Calculated properties

Calculations on Pb₂TeSe (No. 141) with HSE06 yield a calculated direct band gap of 0.77 eV. Measurements on PbSe0.5Te0.5 (alloy, Fm-3m) find a band gap of 0.3 eV (300 K, optical gap).

With r2SCAN+U, we obtain for W₃O₅NH (No. 157) a calculated direct band gap of 1.24 eV.

With HSE06, we obtain for Nb₂Fe₂SnTe (No. 115) a calculated direct band gap of 1.65 eV.

Calculations on BAsO3 (P212121) with HSE06 yield a calculated direct band gap of 6.36 eV.

Calculations on RbPbTiTaS₆ (No. 11) with HSE06 yield a calculated direct band gap of 1.17 eV.

With HSE06, we obtain for Lu₄HfGe₂O₁₂ (No. 59) a calculated direct band gap of 5.98 eV, a calculated band gap including spin-orbit coupling of 5.93 eV, a ρ_calc of 9.06 g cm⁻³ and an energy relative to the most stable decomposition products of 7 meV per atom.

Calculations on LuTaO4 (P2/c) with HSE06 yield a calculated direct band gap of 6.17 eV, a calculated band gap including spin-orbit coupling of 6.02 eV, a ρ_calc of 9.39 g cm⁻³ and an energy relative to the most stable decomposition products of -60 meV per atom. In experiments on LuTaO4 (phase not stated), the density is 9.75 g/cm³.

With HSE06, we obtain for RhNbO₄ (No. 109) a calculated direct band gap of 2.52 eV.

With HSE06, we obtain for Cs₂BiVO₆ (No. 11) a calculated direct band gap of 3.28 eV.

With HSE06, we obtain for CsSbTe₄ (No. 14) a calculated direct band gap of 1.50 eV and a calculated band gap including spin-orbit coupling of 1.28 eV.

Calculations on ScAsO₄ (No. 65) with HSE06 yield a calculated direct band gap of 2.71 eV.

With HSE06, we obtain for Ag₂CdGeS₄ (No. 121) a calculated direct band gap of 1.64 eV. When Ag2CdGeS4 (orthorhombic, Pna2_1, Pna21) is measured, the band gap is 2.32 eV.

Calculations on MgIn₄P₄Te (No. 160) with HSE06 yield a calculated direct band gap of 1.21 eV.

With HSE06, we obtain for CaTa₂O₆ (No. 162) a calculated direct band gap of 5.87 eV.

With HSE06, we obtain for MgZn3Sb4 (Pc) a calculated direct band gap of 0.80 eV.

Calculations on Li2UP2 (P-3m1) with HSE06 yield a calculated direct band gap of 1.28 eV.

Calculations on ilmenite LiNbO₃ with HSE06 yield a calculated direct band gap of 5.61 eV, a calculated band gap including spin-orbit coupling of 5.61 eV, a ρ_calc of 4.40 g cm⁻³ and an energy relative to the most stable decomposition products of 24 meV per atom. In the lab, LiNbO3 (R3c) shows a smallest direct gap of 3.9 eV (single crystal, 298 K, direct transition). In the lab, LiNbO3 (phase not stated) shows a band gap of 4.19 eV (6 K, indirect, optical absorption). In the lab, LiNbO3 (trigonal 3m, R3c) shows a density of 4.64 g/cm³ (single crystal).

With r2SCAN, we obtain for Tl2CuCdInTe4 (Cm) (no spin) a calculated direct band gap of 0.31 eV.

Calculations on cinnabar-type HgO with HSE06 yield a calculated direct band gap of 2.71 eV.

With HSE06+D3, we obtain for Rb2HfO3 (Cmcm) a calculated direct band gap of 5.28 eV and a ρ_calc of 5.90 g cm⁻³.

Calculations on Cu₂InGaO₄ (No. 164) with HSE06 yield a calculated direct band gap of 3.02 eV, a ρ_calc of 6.32 g cm⁻³ and an energy relative to the most stable decomposition products of 53 meV per atom.

Calculations on Mg₃As₂I₁₂ (No. 177) with HSE06 yield a calculated direct band gap of 3.63 eV, a calculated band gap including spin-orbit coupling of 3.24 eV, a ρ_calc of 2.45 g cm⁻³ and an energy relative to the most stable decomposition products of 60 meV per atom.

With HSE06, we obtain for Sr₂Pd₃O₈ (No. 166) a calculated direct band gap of 2.54 eV, a calculated band gap including spin-orbit coupling of 2.43 eV, a ρ_calc of 5.77 g cm⁻³ and an energy relative to the most stable decomposition products of 18 meV per atom.

Calculations on GaAsSe (No. 166) with HSE06 yield a calculated direct band gap of 0.97 eV.